| compound | symmetry | system | functional | remark | theoretical E_g (direct) [eV] | measured |
|---|---|---|---|---|---|---|
| triclinic iron pyroborate | P-1 | - | BEEF-vdW | - | 0.33 | band gap 3.6 eV (absorption edge from diffuse reflectance) |
| pyrite-type osmium ditelluride | - | - | B3LYP | - | 1.20 | - |
| trigonal magnesium antimonide | P-3m1 | structure from r2SCAN with the rVV10 vdW correction | CAM-B3LYP | - | 4.19 | - |
| rutile GeO2 | P42/mnm | - | revPBE | - | 1.10 | optical gap 5.35 eV (rutile, direct-allowed transition) |
| monoclinic sodium hexafluoroaluminate | P21/c | - | GGA-PBEsol | - | 6.89 | - |
| rutile MgF2 | P42/mnm | - | OFR2 | - | 7.20 | band gap 12.2 eV |
| monoclinic BGSe | Pc | - | PBE0 | - | 3.21 | band gap 2.73 eV |
| orthorhombic In2La2BaS7 | Pbam | geometry optimized with r2SCAN | an optimally tuned hybrid with spin-orbit coupling | - | 2.65 | - |
| gamma-germanium nitride | Fd-3m | - | r2SCAN+D3 | - | 2.75 | - |
| monoclinic SrLiBO3 | P21/c | geometry optimized with r2SCAN | HSE06 | - | 6.49 | - |
| Cs2CdGe3S8 | P212121 | - | r2SCAN0 | - | 4.54 | band gap 3.38 eV (orthorhombic) |
| matlockite-type bismuth oxychloride | - | structure from r2SCAN with the rVV10 vdW correction | PBE0 | - | 4.81 | smallest direct gap 3.5 eV (298 K, optical absorption) |
| pyrite-type nickel disulfide | Pa-3 | geometry optimized with r2SCAN | CAM-B3LYP | - | 5.38 | - |
| hexagonal RbScSe2O6 | P63mc | geometry optimized with r2SCAN | evGW0 | - | 7.85 | optical gap 4.9 eV (298 K, UV-vis diffuse reflectance) |
| rhombohedral BiI3 | R-3 | on the r2SCAN+rVV10 structure | G0W0@PBE | - | 3.40 | smallest direct gap 1.96 eV (single crystal, spectroscopic ellipsometry) |
| CsSnI3 | Pnma | - | LDA | it relaxed far from the starting structure | 0.53 | - |